Computed values

formula  space group  system  theory  volume [Å³/atom]  experiment
Sc2O3  R-3c  -  GGA-PBE  11.9  Sc2O3 (Ia-3): volume = 11.80 Å³/atom (diffraction)
Zn2PbSn  Pm, monoclinic  -  GGA-PBE  22.9  -
B1 indium arsenide  -  +1.6% biaxial strain in the (111) plane  r²SCAN  23.4  unstrained InAs (F-43m): volume = 27.79 Å³/atom (diffraction)
InGa3Sb4  Pmm2, orthorhombic  -  GGA-PBE  31.6  -
HgZnTe2  P3m1, trigonal  -  PBE+U  33.0  -
PbSiGe2  P3m1, trigonal  at 1.5 GPa  GGA-PBEsol  26.2  -
Pb2SeTe  P4mm  -0.5% uniaxial strain along [001]  GGA-PBEsol  31.1  -
AlNbMo2  Fm-3m, cubic  -  r²SCAN  15.9  -